With r2SCAN+rVV10, we obtain for POCl2F [No. 12] a volumetric mass density of 2.11 g/cc, an E_hull (compound itself excluded from the hull) of 28 meV per atom and an atomisation energy per atom of 3.69 eV per atom. Calculations on cubic perovskite SrMoO3 (wavelength: 1064) with PBEsol bands without spin yield a band-theory unscreened Drude plasma frequency of 5.52 eV, a screened plasma frequency from band theory of 2.40 eV, an ε′ (1064 nm, band-structure calculation) of -18.4 and an ε″ (1064 nm, band-structure calculation) of 2.1. Calculations on olivine LiFePO4 (cutoff: 4.4, rate: 1, voltage: 2.89, barrier: 0.29) with PyBaMM yield an energy output of the modelled cell per cathode mass (E/m_cathode) of 484 Wh/kg, a delivered capacity per unit cathode mass in the simulated cell of 169 mAh/g and a modelled mean cell discharge voltage of 2.87 V. With r2SCAN meta-GGA, we obtain for LiMnPO4 [Pnma] a V/N of 10.7 Å³ per atom. When LiMnPO4 (Pnma) is measured, the volume is 10.81 Å³/atom (diffraction). Calculations on In3GaP4 [P-43m] (gap: name G₀W₀ from r²SCAN gap 1.662 direct_gap 1.662, wavelength: 589) with r2SCAN meta-GGA yield a linear absorption coefficient at a wavelength of 589 nm of 3.87 per μm and a calculated Kane energy at the minimum direct band gap of 12.88 eV. Calculations on KMoO3 [No. 221] with r2SCAN meta-GGA (remark: the magnetic order is undecided) yield a net magnetization of 0.03 Bohr magnetons per atom. With r2SCAN meta-GGA, we obtain for rhombohedral CsGeCl3 [R3m] a net magnetization of 0.00 Bohr magnetons per atom. With r2SCAN meta-GGA, we obtain for AlN an E_form of -1.63 eV per atom. Experiment gives it a formation enthalpy of -76.5 kcal/mol (298 K). Calculations on ordered Ga0.5Al0.5N [No. 156] with an estimate of the branch point yield a branch-point energy relative to the valence band maximum of 2.27 eV. Calculations on GaP with r2SCAN meta-GGA yield a net magnetization of 0.00 Bohr magnetons per atom. With r2SCAN meta-GGA, we obtain for ZnO a largest shell's share at the valence band's top of 74 % and a largest shell's share at the conduction band's bottom of 8 %. Calculations on MgO with HSE06's form yield a Koopmans-tuned HF exchange admixture of 47.5 %.